Calculated properties

Bi2Pb3S6 [R-3m] by r2SCAN+rVV10 → theoretical density 7.115 g/cc, mean nearest-neighbour distance 2.869 angstrom, cell parameter a 4.107 angstrom, c-axis length 59.04 angstrom, average distance from the S site to its first coordination shell 2.918 angstrom; vs experimental value: Bi2Pb3S6 (lillianite, orthorhombic, Cmcm): density 7.125 g/cm³ (single crystal, calculated from the cell, synthetic, at 0.1 MPa, X-ray diffraction)
TiMg6O8 [Fm-3m], -0.75% [001] uniaxial strain by hybrid DFT (HSE06) → theoretical density 3.588 g/cc, mean nearest-neighbour distance 2.023 angstrom, smallest first-neighbour distance of oxygen 1.940 angstrom, longest center-to-vertex distance in the O coordination polyhedron 2.116 angstrom, average lateral strain 0.204 %
SnZnN2 [R-3m] by DFT (r2SCAN) → theoretical density 7.837 g/cc, mean nearest-neighbour distance 2.224 angstrom, cell parameter a 3.172 angstrom, c-axis length 15.47 angstrom, mean distance between the tin site and the 6 closest atoms 2.208 angstrom
Sc2Bi2STe5 [R3m] by r2SCAN+rVV10 → theoretical density 6.341 g/cc, mean nearest-neighbour distance 2.895 angstrom, cell parameter a 4.195 angstrom, c-axis length 60.71 angstrom, mean distance between the scandium site and the 6 closest atoms 2.942 angstrom
M-TaYO4 by DFT (r2SCAN) → theoretical density 7.535 g/cc, mean nearest-neighbour distance 1.960 angstrom, cell parameter a 6.990 angstrom, lattice constant b 10.97 angstrom, c-axis length 5.060 angstrom, conventional-cell β 130.7 degrees; vs experimental value: b = 10.931 Å (powder X-ray diffraction, on the paper's own axes); TaYO4 (phase not stated): density 7.5 g/cm³ (Nb-activated phosphor)
Mg3CaSe4 [Pm-3m] by DFT (r2SCAN) → theoretical density 4.037 g/cc, mean nearest-neighbour distance 2.804 angstrom, cell parameter a 5.608 angstrom, average distance between Mg and its 6 nearest neighbours 2.804 angstrom, average distance between Ca and its 6 nearest neighbours 2.804 angstrom
ScMgSi2 [P4/mmm] by DFT (r2SCAN) → theoretical density 3.059 g/cc, mean nearest-neighbour distance 2.859 angstrom, cell parameter a 4.173 angstrom, c-axis length 3.910 angstrom, mean distance between the silicon site and the 12 closest atoms 2.890 angstrom
AlB4As5 [R3m] by DFT (r2SCAN) → theoretical density 4.803 g/cc, mean nearest-neighbour distance 2.101 angstrom, cell parameter a 3.494 angstrom, c-axis length 43.65 angstrom, average distance from the As site to its first coordination shell 2.113 angstrom
AlGaMgSe2STe [P1] by hybrid DFT (HSE06) → theoretical density 3.919 g/cc, mean nearest-neighbour distance 2.391 angstrom, cell parameter a 5.748 angstrom, lattice constant b 5.972 angstrom, c-axis length 6.707 angstrom, average distance between Se and its 3 nearest neighbours 2.477 angstrom
GaInCu2Se2O2 [Fmm2] by DFT (r2SCAN) → theoretical density 6.059 g/cc, mean nearest-neighbour distance 2.103 angstrom, cell parameter a 7.249 angstrom, lattice constant b 7.622 angstrom, c-axis length 9.951 angstrom, mean distance between the oxygen site and the 4 closest atoms 2.077 angstrom
AgSrI5Br [P1] by DFT-PBEsol → theoretical density 4.672 g/cc, mean nearest-neighbour distance 2.808 angstrom, cell parameter a 4.887 angstrom, lattice constant b 8.053 angstrom, c-axis length 8.302 angstrom, mean nearest-neighbor distance d_NN(Br) 2.715 angstrom
SnHg2GeSb4 [I-4] by DFT (r2SCAN) → theoretical density 6.746 g/cc, mean nearest-neighbour distance 2.731 angstrom, cell parameter a 6.468 angstrom, c-axis length 12.70 angstrom, mean distance between the antimony site and the 4 closest atoms 2.786 angstrom
Cd2SeS [P-4m2], periodic 3/3 multilayer by DFT (r2SCAN) → theoretical density 5.151 g/cc, mean nearest-neighbour distance 2.593 angstrom, cell parameter a 4.252 angstrom, c-axis length 17.97 angstrom, average distance between S and its 4 nearest neighbours 2.557 angstrom, average distance between Se and its 4 nearest neighbours 2.645 angstrom
ScLaS2 [R-3m] by DFT (r2SCAN) → theoretical density 4.828 g/cc, mean nearest-neighbour distance 2.708 angstrom, cell parameter a 3.857 angstrom, c-axis length 19.86 angstrom, mean distance between the scandium site and the 6 closest atoms 2.635 angstrom
PdFe2Mn [I4/mmm] by DFT-PBEsol (remark: not the ground state) → theoretical density 8.884 g/cc, mean nearest-neighbour distance 2.526 angstrom, cell parameter a 3.573 angstrom, c-axis length 7.997 angstrom, mean distance between the palladium site and the 12 closest atoms 2.629 angstrom
Pb2SeS3 [Fmm2] by DFT (r2SCAN) → theoretical density 6.603 g/cc, mean nearest-neighbour distance 2.464 angstrom, cell parameter a 7.617 angstrom, lattice constant b 8.824 angstrom, c-axis length 8.823 angstrom, mean nearest-neighbor distance d_NN(Se) 2.224 angstrom